Calculations on Si3Ge3N8 (Pm) (+0.75% biaxial strain in the (010) plane) with MACE-MPA-0+D3(BJ) (machine-learned potential) yield a volume of 11.5 Å³ per atom.
With LDA, we obtain for clinopyroxene magnesium metagermanate a volume of 10.7 Å³ per atom. Experimentally, it has a volume of 10.88 Å³/atom (293 K, diffraction).
Calculations on PbSiGe₆ (No. 38) (+0.8% uniaxial strain along [010]) with PBE yield a volume of 25.7 Å³ per atom.
With PBE, we obtain for TiCoPtAl (Pmmm) (-0.8% biaxial strain in the (001) plane) a volume of 14.0 Å³ per atom.
Calculations on Co₅Cu (No. 189) (+1.2% uniaxial strain along [1-100]) with PBEsol yield a volume of 10.5 Å³ per atom.
With GFN1-xTB (tight binding), we obtain for SiGe (No. 156) a volume of 23.1 Å³ per atom.
With PBEsol, we obtain for Be₃ZnSe₄ (No. 215) a volume of 18.2 Å³ per atom.
Calculations on MgZnO₂ (No. 156) with SevenNet-0 (machine-learned potential) yield a volume of 12.3 Å³ per atom.
Calculations on In₃Ga₂BN₆ (No. 156) (at 5 GPa) with PBE yield a volume of 12.6 Å³ per atom.
Calculations on Sc2CF2 (P-3m1) with PBEsol yield a volume of 12.7 Å³ per atom.
With LAK, we obtain for Ca₂AuN (No. 225) a volume of 19.5 Å³ per atom. Experiment gives Ca2AuN (Cmcm) a volume of 19.89 Å³/atom (diffraction).
With PBEsol, we obtain for Co₂Ni₃Si₁₀ (No. 166) a volume of 12.7 Å³ per atom.
With SevenNet-0 (machine-learned potential), we obtain for nickel digermanide (No. 64) (-1% biaxial strain in the (001) plane) a volume of 15.2 Å³ per atom.
With PBEsol, we obtain for Bi₄PO₄I (No. 12) (+1% biaxial strain in the (010) plane) a volume of 19.5 Å³ per atom.
Calculations on Co (I-43m) with LDA yield a volume of 10.2 Å³ per atom. As measured, Co (Fm-3m) has a volume of 11.17 Å³/atom (diffraction).
With PBEsol, we obtain for Co₃Pt₂Pd (No. 123) a volume of 12.8 Å³ per atom.
Calculations on Zr₂CN (No. 12) (+1.2% biaxial strain in the (001) plane) with AM05 yield a volume of 12.5 Å³ per atom.
With PET-OMat-S (machine-learned potential), we obtain for HfZrV4N6 (C2/m) a volume of 10.0 Å³ per atom.
Calculations on fluorite-type strontium chloride with PBE yield a volume of 29.0 Å³ per atom. Measurements on SrCl2 (Fm-3m) find a volume of 28.30 Å³/atom (diffraction).
With PBE, we obtain for Ta₃TiVC₅ (No. 107) (+0.75% uniaxial strain along [001]) a volume of 10.7 Å³ per atom.
With r2SCAN, we obtain for AgCd₂CCl (No. 74) (Ima2 order) a volume of 18.5 Å³ per atom.
With PBEsol, we obtain for In₂Al₂AsSb₃ (No. 44) a volume of 24.6 Å³ per atom.
Calculations on TaNbAl₆ (No. 65) (-2.25% biaxial strain in the (010) plane) with PBEsol yield a volume of 15.0 Å³ per atom.
Calculations on Zr2NbVSi4 (Pmmm) with PBE yield a volume of 16.3 Å³ per atom.
Calculations on NbMoIrAg (No. 25) with LDA yield a volume of 15.3 Å³ per atom.
With Buckingham (force field), we obtain for TiO2 (P3121) (+1.2% biaxial strain in the (0001) plane) a volume of 21.5 Å³ per atom. Measurements on unstrained TiO2 (P42/mnm) find a volume of 10.40 Å³/atom (diffraction).
With PBE, we obtain for CoNi2Fe (P4/mmm) a volume of 11.1 Å³ per atom.
With PBEsol, we obtain for Mg₃Zn₂O₅ (No. 139) a volume of 9.5 Å³ per atom.
With MACE-MPA-0 (machine-learned potential), we obtain for WMo₄C₅ (No. 38) (+1.6% biaxial strain in the (001) plane) a volume of 10.5 Å³ per atom.
Calculations on NiPdGeSi (No. 6) with PBE yield a volume of 14.5 Å³ per atom.
Calculations on B2 iron monoaluminide with PBEsol yield a volume of 11.5 Å³ per atom. When FeAl (Pm-3m) is measured, the volume is 12.32 Å³/atom (diffraction).
Calculations on CuAu-type InGaAs₂ with PBE yield a volume of 26.7 Å³ per atom.